First-principles data

r²SCAN+D3(BJ)-ATM predicts that zinc-blende AlP (space group F-43m, No. 216) (uniaxial strain ∥ [111]: +3.6%) has a volume per atom of 21 Å^3/atom. DFT-PBEsol predicts that Na2TeCl2Br4 (space group I4/m) has a volume per atom of 30 Å^3/atom. DFT (LDA) predicts that rhombohedral InMg₃Rh₃ (space group R-3m, No. 166) has a volume per atom of 16 Å^3/atom. DFT (r2SCAN) predicts that MgCdAg2Sc2Te6 (space group P1) has a volume per atom of 34 Å^3/atom. PET-OMAD-S (machine-learned potential) predicts that cubic Ag₃Ge (space group Pm-3m, No. 221) has a volume per atom of 17 Å^3/atom. hybrid DFT (HSE06) gives rhombohedral GaHO₂ (space group R3m, No. 160) a volume per atom of 9 Å^3/atom. When GaHO2 (Pnma) is measured, the volume is 8.19 Å³/atom (diffraction). DFT (LDA) predicts that orthorhombic HRbS (space group Cmcm, No. 63) (pressure: 3 GPa, input cell: Cmcm) has a volume per atom of 20 Å^3/atom. DFT-PBEsol gives YScAlN3 (space group P3m1) (-0.8% uniaxial strain along [1-100]) a volume per atom of 11 Å^3/atom. DFT-PBEsol predicts that tetragonal Ba₅In (space group P4/mmm, No. 123) has a volume per atom of 51 Å^3/atom. DFT (LDA) predicts that NbSeS (space group Pm) has a volume per atom of 20 Å^3/atom. DFT (r2SCAN) gives hexagonal RbS₂Y (space group P6₃/mmc, No. 194) (under biaxial strain of +2.25% in the (10-10) plane) a volume per atom of 28 Å^3/atom. Experimentally, unstrained RbS2Y (R-3m) has a volume of 26.95 Å³/atom (302 K, diffraction). PET-MAD-S 1.6 (machine-learned potential) predicts that orthorhombic Mo₂PSn (space group Pmn2₁, No. 31) has a volume per atom of 17 Å^3/atom. DFT-PBEsol gives rhombohedral CaF₆Ni (space group R-3, No. 148) (uniaxial strain ∥ [1-100]: +1.5%) a volume per atom of 13 Å^3/atom. DFT-PBEsol gives MnFe2 (space group Cmcm) (+1.2% biaxial strain in the (100) plane) a volume per atom of 10 Å^3/atom. BEEF-vdW gives orthorhombic ordered Hf₀.₅Zr₀.₅B (space group Amm2, No. 38) a volume per atom of 13 Å^3/atom. HSE06+D3(BJ) gives trigonal Pt₃Se₄Te₂ (space group P3m1, No. 156) (uniaxial strain ∥ [11-20]: -0.8%) a volume per atom of 20 Å^3/atom.